Calculated properties

Q: What does GGA-PBE give for zircon-type ScPO4 in I41/amd?
A: The volume per atom is 10.8 Å^3/atom.
As measured, ScPO4 (I41/amd) has a volume of 10.50 Å³/atom (diffraction).

Task: estimate the PET-OMat-S (machine-learned potential) result for In2GaPAs2 in P3m1.
Answer: volume per atom 26.7 Å^3/atom

Task: estimate the SCC-DFTB (tight binding) result for Ag in Fm-3m.
Answer: volume per atom 19.3 Å^3/atom
Experiment gives Ag (Fm-3m) a volume of 17.05 Å³/atom (293 K, diffraction).

Q: What does GGA-PBEsol give for MnP-type PdGe in Pnma?
A: The volume per atom is 15.8 Å^3/atom.
In the lab, it shows a volume of 15.75 Å³/atom (diffraction).